{"compound": "rhombohedral Si5CGe4", "space_group": "R3m", "system": "aluminum incorporated on the silicon sublattice (site 2 of 5), site fraction 1/15", "method": "DFT (PBEsol)", "a-axis lattice constant [angstrom]": 3.758, "c-axis length [angstrom]": 46.81, "average bond length at the dopant site (4 nearest neighbors) [angstrom]": 2.409, "lattice volume change on a per-atom basis [%]": 0.507}
{"compound": "trigonal TaWMo2S8", "space_group": "P3m1", "system": "neutral antisite tantalum on the molybdenum sublattice (site 1 of 2), 36-atom simulation cell", "method": "DFT (LDA)", "electronic density of states near the Fermi level (within about 0.4 eV) [states/eV per atom]": 0.287}
{"compound": "tetragonal Ba2HfNbO6", "space_group": "P4/mmm", "method": "DFT (PBEsol)", "electronic density of states near the Fermi level (within about 0.4 eV) [states/eV per atom]": 0.202}
{"compound": "rhombohedral RbLaS2", "space_group": "R-3m", "system": "neutral missing sulfur atom, (0001)-oriented, in-plane biaxial strain of -2%, supercell size 28 atoms", "method": "DFT (PBE)", "average nearest-neighbor outward relaxation at the defect site [angstrom]": 0.099, "maximum host-atom displacement Δr_max [angstrom]": 0.099}
{"compound": "cubic ordered Ta0.25Nb0.75 (110)", "space_group": "Fm-3m", "system": "t_film = 9.4 Å", "method": "DFT (r2SCAN)", "remark": "doubtful: it includes the strain energy of another functional's geometry", "surface energy γ [J/m^2]": 2.3}
{"compound": "rhombohedral Ca3SiO5", "system": "neutral missing oxygen atom (site 2 of 9), 27-atom simulation cell", "method": "hybrid DFT (HSE06)", "calculated width of the largest electronic gap close to EF [eV]": 3.510, "calculated energy gap between occupied and unoccupied states [eV]": 3.510}
{"compound": "monoclinic ordered NbAs0.75P0.25", "space_group": "Cm", "method": "PET-OMAD-S (machine-learned potential)", "formation energy per atom [eV/atom]": -0.8}
{"compound": "B4 MgO", "system": "neutral missing oxygen atom, 36-atom host supercell, Mg-rich regime", "method": "MACE-MPA-0 (machine-learned potential)", "defect formation energy [eV]": 1.1}
{"compound": "hexagonal Pt2Si3 (0001)", "space_group": "P63/mmc", "system": "t_film = 12.1 Å", "method": "DFT (PBE)", "work function φ [eV]": 4.4}
{"compound": "tetragonal ordered Zr0.2Ti0.8N", "space_group": "I4/m", "method": "DFT (r2SCAN)", "remark": "without LO-TO splitting", "maximum zone-center phonon frequency (no LO-TO splitting) [1/cm]": 624}
{"compound": "Si3N4", "system": "(0001) slab, approximately 7 Å thick", "method": "SCAN", "valence band maximum below the vacuum level [eV]": 6.0}
{"compound": "WSiGe", "space_group": "Cmmm", "system": "(010) surface, 11.9 Å film", "method": "DFT (PBE)", "remark": "doubtful: it includes the strain energy of another functional's geometry", "surface energy γ [J/m^2]": 1.7}
{"compound": "C14 HfAl2", "space_group": "P63/mmc", "method": "r2SCAN+D3(BJ)", "mean atomic volume [Å³/atom]": 17}
{"compound": "cubic Au (110)", "space_group": "Im-3m", "system": "t_film = 9.2 Å", "method": "EAM (force field)", "surface energy γ [J/m^2]": 0.8, "measured": "Au (fcc, Fm-3m): mean surface energy = 1.4 J/m²"}
{"compound": "ZrNb3C4", "space_group": "R-3m", "system": "Sc substituting for Nb (site 2 of 2), 1 in 12", "method": "DFT (PBE)", "a-axis lattice constant [angstrom]": 3.209, "c-axis length [angstrom]": 31.51, "average bond length at the dopant site (6 nearest neighbors) [angstrom]": 2.287, "lattice volume change on a per-atom basis [%]": 0.400}
{"compound": "monoclinic Sn2GeW3O15", "space_group": "Cm", "method": "SevenNet-l3i5 (machine-learned potential)", "remark": "doubtful: the cell and its end members may not have kept one structure", "ΔH_mix relative to SnWO5 (Cm) and GeWO5 (Cm) [meV atom⁻¹]": 1.441}
{"compound": "zinc-blende GaP", "space_group": "F-43m", "system": "(110) surface, 5.8 Å film", "method": "DFT (PBE)", "remark": "doubtful: it includes the strain energy of another functional's geometry", "surface energy γ [J/m^2]": 0.8, "measured": "surface energy = 0.94 J/m² ((110) face, fracture energy, fracture experiments)"}
{"compound": "rhombohedral MgGeN2 (11-20)", "space_group": "R3m", "system": "t_film = 6.4 Å", "method": "DFT (PBEsol)", "surface energy γ [J/m^2]": 1.3}
{"compound": "alpha-As2Se3", "method": "r2SCAN+rVV10", "remark": "doubtful: it includes the strain energy of another functional's geometry", "formation energy per atom [eV/atom]": -0.1, "measured": "formation enthalpy = -85.9 kJ/mol (at 298 K, by fluorine combustion calorimetry)"}
{"compound": "rhombohedral InTe", "space_group": "R3m", "system": "two-dimensional (2D) nanosheet, 1L nanosheet", "method": "PBE+D3(BJ)", "calculated energy gap [eV]": 1.6, "measured": "InTe (P63/mmc): band gap = 1.8 eV (film, 2 layers, scanning tunnelling spectroscopy)"}
{"compound": "rhombohedral TiGePTe2", "space_group": "R3m", "system": "two-dimensional (2D) nanosheet, 3-layer", "method": "PBE+D3(BJ)", "electronic density of states near the Fermi level (within about 0.2 eV) [states/eV per atom]": 0.445}
{"compound": "Hf2Ta3C5", "space_group": "I4/mmm", "system": "(110) surface, 4.5 Å film", "method": "DFT (PBE)", "electronic density of states near the Fermi level (within about 0.2 eV) [states/eV per atom]": 0.368}
{"compound": "α-MgCl2", "space_group": "R-3m", "system": "sheet, 1 layer", "method": "HSE06@PBE", "calculated lowest direct bandgap [eV]": 7.432, "measured": "bulk MgCl2 (R-3m): band gap = 9.2 eV"}
{"compound": "hexagonal Ba2PtAuAs2", "space_group": "P-6m2", "system": "neutral antisite gold on the platinum sublattice, 24-atom simulation cell", "method": "BLYP", "electronic density of states near the Fermi level (within about 0.4 eV) [states/eV per atom]": 0.250}
{"compound": "rhombohedral ordered PbSe0.5Te0.5", "space_group": "R-3m", "method": "DFT (PBEsol)", "mean atomic volume [Å³/atom]": 31}
{"compound": "cubic CdS (110)", "space_group": "F-43m", "system": "t_film = 8.3 Å", "method": "MACE-MPA-0 (machine-learned potential)", "surface energy γ [J/m^2]": 0.3}
{"compound": "LiCrSSe", "space_group": "R3m", "system": "neutral Li interstitial, 28-atom cell", "method": "RPBE", "calculated width of the largest electronic gap close to EF [eV]": 0.893, "calculated energy gap between occupied and unoccupied states [eV]": 0.000}
{"compound": "rhombohedral BN", "system": "two-dimensional (2D) nanosheet, 2-layer", "method": "rev-vdW-DF2", "nearest-neighbor distance averaged over all atoms [angstrom]": 1.451, "thickness excluding van der Waals radii [angstrom]": 3.287, "mean interlayer spacing ⟨d⟩ [angstrom]": 3.285}
{"compound": "tetragonal YNi2B2C", "space_group": "I4/mmm", "method": "DFT (PBE)", "electronic density of states near the Fermi level (within about 0.2 eV) [states/eV per atom]": 0.494}
{"compound": "rhombohedral CuAl3 (010)", "space_group": "R-3m", "system": "t_film = 8.4 Å", "method": "DFT (PBEsol)", "remark": "doubtful", "electronic density of states near the Fermi level (within about 0.2 eV) [states/eV per atom]": 0.352}
{"compound": "ReCrO6", "system": "two-dimensional (2D) nanosheet", "method": "RPBE", "total magnetic moment per atom [μB/atom]": 0.0}
{"compound": "trigonal Hf2ZrC3 (10-10)", "space_group": "P-3m1", "system": "t_film = 11.4 Å", "method": "DFT (PBE)", "work function φ [eV]": 3.8}